First-principles data

PBE+D3(BJ) predicts that bromine replacing sulfur in MoSSe (space group R3m) (biaxially strained by -3% in the ordered crystal's own (0001) plane, 1 out of 12) has a cell parameter a of 3.120 angstrom, a c-axis lattice parameter of 18.91 angstrom, an avg. dopant–NN distance (3 neighbors) of 2.567 angstrom and a relative change in volume per atom of 0.996 %.
PBEsol predicts that GaAl₂P₃ (space group Imm2) has a cell parameter a of 3.861 angstrom, a lattice constant b of 11.59 angstrom, a c-axis lattice parameter of 5.460 angstrom, a D_calc of 2.946 g cm⁻³, an average nearest-neighbour interatomic distance of 2.362 angstrom and a Ga–neighbour distance averaged over the 4 closest atoms of 2.360 angstrom.
r2SCAN predicts that silver replacing cadmium in CdZnS₂ (space group P-4m2) (1/8 substitution) has a cell parameter a of 3.931 angstrom, a c-axis lattice parameter of 5.737 angstrom, an avg. dopant–NN distance (4 neighbors) of 2.499 angstrom and a relative change in volume per atom of -0.784 %.
PBE predicts that gold replacing platinum in PtAgCuIn (space group Pmmm) (25% Au substitution) has a cell parameter a of 4.019 angstrom, a lattice constant b of 4.001 angstrom, a c-axis lattice parameter of 4.185 angstrom, an avg. dopant–NN distance (12 neighbors) of 2.899 angstrom and a relative change in volume per atom of 1.389 %.
PBE gives bromine replacing tellurium (next to 2 Na and 4 Sc) in NaLiSc₂Te₄ (space group P4/mmm) (25% Br substitution) a cell parameter a of 5.997 angstrom, a c-axis lattice parameter of 5.764 angstrom, an avg. dopant–NN distance (6 neighbors) of 2.960 angstrom and a relative change in volume per atom of -2.696 %.
LDA predicts that CuAsN₂ (space group I-42d) has a cell parameter a of 4.513 angstrom and a c-axis lattice parameter of 8.497 angstrom.
LDA gives GaAl₅N₆ (space group Cm) a cell parameter a of 11.34 angstrom, a lattice constant b of 3.105 angstrom and a c-axis lattice parameter of 7.335 angstrom.
PBE+D3(BJ) predicts that BiSb₃Se₃Te₃ (space group Cm) has a cell parameter a of 7.233 angstrom, a lattice constant b of 4.176 angstrom and a c-axis lattice parameter of 19.46 angstrom.
PBE+D3(BJ) gives tellurium replacing selenium (site 2 of 3) in SnSSe (space group P3m1) (1/12 substitution) a cell parameter a of 3.766 angstrom, a c-axis lattice parameter of 17.93 angstrom, an avg. dopant–NN distance (3 neighbors) of 2.876 angstrom and a relative change in volume per atom of 1.013 %.
r2SCAN gives Cu₄SnP₁₀ (space group R3m) a cell parameter a of 7.275 angstrom and a c-axis lattice parameter of 17.76 angstrom.
PBEsol predicts that fluorine replacing carbon in hafnium carbide (HfC) (space group I4/mmm) (+1% (001) epitaxial strain, dopant fraction 1/16) has a cell parameter a of 3.289 angstrom, a c-axis lattice parameter of 4.599 angstrom, an avg. dopant–NN distance (6 neighbors) of 2.441 angstrom and a relative change in volume per atom of 0.274 %.
PBEsol predicts that Pb₂SSe (space group P4mm) has a cell parameter a of 4.248 angstrom and a c-axis lattice parameter of 6.009 angstrom.
r2SCAN+D3(BJ) gives zirconium replacing titanium in 1T-titanium diselenide (1/9 substitution) a cell parameter a of 3.566 angstrom, a c-axis lattice parameter of 6.057 angstrom, an avg. dopant–NN distance (6 neighbors) of 2.649 angstrom and a relative change in volume per atom of 2.029 %.
PBE gives As substituting for Sb in CoCuInSb (space group Pmn21) (25% As) a cell parameter a of 3.920 angstrom, a lattice constant b of 5.116 angstrom, a c-axis lattice parameter of 7.058 angstrom, an avg. dopant–NN distance (6 neighbors) of 2.520 angstrom and a relative change in volume per atom of -2.368 %.
PBE predicts that chlorine replacing boron in ZrTaB₂ (space group R-3m) (12.5% Cl substitution) has a cell parameter a of 3.388 angstrom, a c-axis lattice parameter of 16.63 angstrom, an avg. dopant–NN distance (6 neighbors) of 2.511 angstrom and a relative change in volume per atom of 3.420 %.
PBE predicts that InGaS₃ (space group Cm) has a cell parameter a of 12.96 angstrom, a lattice constant b of 3.848 angstrom, a c-axis lattice parameter of 5.610 angstrom and a β angle of the conventional unit cell of 115.6 °.
PBE predicts that sodium chloride (NaCl) has a cell parameter a of 5.690 angstrom, a D_calc of 2.107 g cm⁻³, an average nearest-neighbour interatomic distance of 2.845 angstrom and a Cl–neighbour distance averaged over the 6 closest atoms of 2.845 angstrom. Measurements on NaCl (Fm-3m) find a = 5.63 Å (NaCl type, 298 K) and a density of 2.2 g/cm³ (rock salt, 290 K).
r2SCAN+D3(BJ) predicts that Bi₂TeI (space group R-3m) has a cell parameter a of 4.385 angstrom and a c-axis lattice parameter of 55.14 angstrom. When it is measured, a = 4.38 Å (XRD).
r2SCAN predicts that a (001) film of SrTe (about 13 Å thick) has a cell parameter a of 4.740 angstrom, an average nearest-neighbour interatomic distance of 3.318 angstrom and a thickness between the outermost atoms of 10.19 angstrom.
r2SCAN gives TiGeSi₂O₈ (space group Immm) a cell parameter a of 5.593 angstrom, a lattice constant b of 6.121 angstrom and a c-axis lattice parameter of 6.198 angstrom.
PBE gives aluminum replacing silicon in GeSiO₄ (space group Cc) (16.7% Al substitution) a cell parameter a of 11.70 angstrom, a lattice constant b of 8.559 angstrom, a c-axis lattice parameter of 5.207 angstrom, an avg. dopant–NN distance (4 neighbors) of 1.751 angstrom and a relative change in volume per atom of 2.540 %.
PBE predicts that Zr₂Au (space group I4/mmm) has a cell parameter a of 3.309 angstrom, a c-axis lattice parameter of 11.68 angstrom, a D_calc of 9.854 g cm⁻³, an average nearest-neighbour interatomic distance of 2.998 angstrom and a minimum nearest-neighbour distance of 2.998 angstrom. In the lab, it shows a = 3.28, c = 11.6 Å (C11b).
r2SCAN+D3(BJ) gives Ta substituting for Mo in 3R-MoS2 (space group R3m) (1 in 12) a cell parameter a of 3.191 angstrom, a c-axis lattice parameter of 18.15 angstrom, an avg. dopant–NN distance (6 neighbors) of 2.436 angstrom and a relative change in volume per atom of -0.163 %.
PBE predicts that indium replacing mercury in wurtzite mercury sulfide (1/18 substitution) has a cell parameter a of 4.246 angstrom, a c-axis lattice parameter of 6.951 angstrom, an avg. dopant–NN distance (4 neighbors) of 2.532 angstrom and a relative change in volume per atom of 0.785 %.